Crystal; Symmetry; experiment; Functional; Volume per atom [Å3/atom]
Ga₅AsSb₄; R3m; -; DFT (r2SCAN); 27.6
Al₄W₃Nb; Pm; -; DFT (r2SCAN); 15.6
ZnW₂O₄; Fd3̄m; -; HISS; 10.8
AuNbTi; P4/nmm; -; r²SCAN+SOC; 17.2
Zr₄N₃; R3̄m; -; PET-MAD-S 1.6 (machine-learned potential); 14.2
Hf₂Se₄BrCl₃; P1; -; rVV10; 26.1
RhNaTe₂; P3̄m1; -; DFT (r2SCAN); 25.1
AlTi₃; P6₃/mmc; volume 16.72 Å³/atom (300 K, diffraction); DFT-LDA; 15.6